Calculated properties

- γ-TiCu, +1.5% equibiaxial strain in (001): LDA mean atomic volume 13.6 Å³/atom [lab value: unstrained TiCu (P4/nmm): volume = 14.22 Å³/atom (diffraction)]
- MgV2O6 (magnesium metavanadate) [C2/m]: GGA-PBE shortest V–neighbor distance in the first coordination shell 1.643 Å, longest V bond length in the first coordination shell 2.104 Å
- Ba2MnMoO6 [Fm-3m], +1.5% equibiaxial strain in (001): GGA-PBEsol mean atomic volume 13.0 Å³/atom [lab value: unstrained Ba2MnMoO6 (Fm-3m): volume = 13.62 Å³/atom (diffraction)]
- Ni2SnBi [P-6m2], at a pressure of 4 GPa: r²SCAN mean atomic volume 17.5 Å³/atom
- WVS2Se2 [P3m1], -2% equibiaxial strain in (0001): PBE+D3(BJ) density of electronic states g(E) within roughly 0.2 eV on either side of the Fermi level 0.257 states/eV per atom, spin polarization near the Fermi level -26.61 %, largest local magnetic moment (spin contribution) 0.692 μ_B, E(ε) − E(0) 11.20 meV atom⁻¹, mean in-plane normal stress in the tension-positive convention -4.954 GPa
- Cs2SiF6 (cesium hexafluorosilicate) [Fm-3m], at a pressure of 2.5 GPa: GGA-PBEsol mean atomic volume 17.4 Å³/atom [lab value: Cs2SiF6 (Fm-3m) at ambient pressure: volume = 19.52 Å³/atom (diffraction)]
- SnPt3S2Se6, free-standing 2D crystal: GGA-PBE ionization potential 5.45 eV
- PtCu3 [Pm-3m]: GGA-PBEsol (remark: doubtful) average band velocity magnitude at EF 5.784 10⁵ m/s
- AgCuRu [P3m1], at the lattice parameters of AgCuAl: GGA-PBEsol mean nearest-neighbor separation 2.594 Å, average Ru-site bond length (12 nearest neighbors) 2.745 Å
- ZrTi2O6 [C2], -0.75% equibiaxial strain in (100): LDA (remark: doubtful) hole conductivity effective mass (directional harmonic mean) 2.037 m_0
- Ag2GaAlS4 [Ama2]: GGA-PBEsol (remark: doubtful: it includes the strain energy of another functional's geometry) ΔHf -0.54 eV/atom
- Ba2BiTaO6 [I4/m]: LDA cell parameter a 5.929 Å, lattice parameter c 8.584 Å, volumetric mass density 8.372 g/cm^3, mean nearest-neighbor separation 2.156 Å, longest Ba bond length in the first coordination shell 2.969 Å
- zinc blende SiGe, +1% equibiaxial strain in (001): GW (G0W0@LDA) calculated minimum direct band gap 2.025 eV
- K3Cl2Br [P-3m1], +2% equibiaxial strain in (0001): GGA-PBE calculated band-gap energy 4.47 eV
- SbFeO3 [P4mm]: rev-vdW-DF2 magnetic moment per atom 0.00 μB per atom
- GeSi2O6 [C2], +1.5% strain applied along the [001] axis: PET-OMAD-S (machine-learned potential) mean atomic volume 13.2 Å³/atom
- Cs2FI [R-3m]: vdW-DF-cx hole conductivity effective mass (directional harmonic mean) 1.248 m_0, G_VRH 7.21 GPa, Hill-averaged Young's modulus 18.87 GPa, elastic stiffness constant C11 21.78 GPa, elastic stiffness constant C12 11.87 GPa
- MgZn2S3 [P3m1]: GGA-PBE elastic stiffness constant C33 117.9 GPa, elastic stiffness constant C44 22.09 GPa
- SiO2 (silica) [P213], +2.4% strain applied along the [110] axis: PET-OMat-S+D3(BJ) (machine-learned potential) (remark: doubtful) mean atomic volume 14.3 Å³/atom [lab value: unstrained SiO2 (P213): volume = 15.29 Å³/atom (diffraction)]
- SiC (silicon carbide) [Pmma]: r²SCAN cell parameter a 2.601 Å, b-axis lattice constant 3.421 Å, lattice parameter c 4.777 Å, volumetric mass density 3.133 g/cm^3, mean nearest-neighbor separation 1.761 Å, shortest C–neighbor distance in the first coordination shell 1.569 Å [lab value: SiC (α (hexagonal), P63mc): density = 3.217 g/cm³]
- FeBr2 (iron(II) bromide), free-standing 2D crystal, biaxial strain ε∥ = +2%: LDA magnetic moment per atom 1.33 μB per atom
- NbTiMo2 [Fm-3m]: GGA-PBE (remark: doubtful: it includes the strain energy of another functional's geometry) ΔHf -0.08 eV/atom
- Zn2SnSiO6 [R3]: rigid-ion Morse (force field) G_VRH 95.87 GPa, Hill-averaged Young's modulus 250.8 GPa, elastic stiffness constant C11 372.4 GPa, elastic stiffness constant C12 146.9 GPa, elastic stiffness constant C13 135.3 GPa, elastic stiffness constant C33 378.8 GPa
- CdGe2SiS5 [Cm], at the lattice parameters of PbGe2SiS5: HSE06@PBE calculated band-gap energy 1.11 eV